First-principles data

LiLuCu₂P₂ (P3̄m1) by DFT-r2SCAN -> volume 14.6 Å³/atom
cesium metatitanate (Cmcm) by DFT-r2SCAN -> volume 23.4 Å³/atom
TiCuGeAs (P4/nmm) by DFT-r2SCAN -> volume 15.2 Å³/atom
ZrGeTe₃Se (P2₁/m) by DFT-r2SCAN -> volume 30.9 Å³/atom
sodium auride (Cmcm) by DFT-r2SCAN -> volume 23.0 Å³/atom
Pb₄MnSe₅ (R3̄m) by r²SCAN+rVV10 -> volume 27.0 Å³/atom
RbFeSe₂ (C2/c) by r²SCAN+rVV10 -> volume 29.0 Å³/atom
Ba₃W₂O₉ (Cm), non-spin-polarized by DFT-r2SCAN -> volume 14.3 Å³/atom [experiment: Ba3W2O9 (R-3c): volume 14.77 Å³/atom (diffraction)]